C2 Hf1 V2 [#5] by PET-OMAD-S (machine-learned potential) => B_0 192 GPa
As1 P1 Sc2 [#194] by PET-OMat-S (machine-learned potential) => B_0 89 GPa
Ca1 Cl6 Sn1 [#148], with the lattice vectors of CaTiCl6 by r2SCAN => B_0 32 GPa
HgF2 [Pnma] by PBEsol => B_0 70 GPa [expt.: HgF2 (Fm-3m): bulk modulus 94.4 GPa (powder, high-pressure X-ray diffraction)]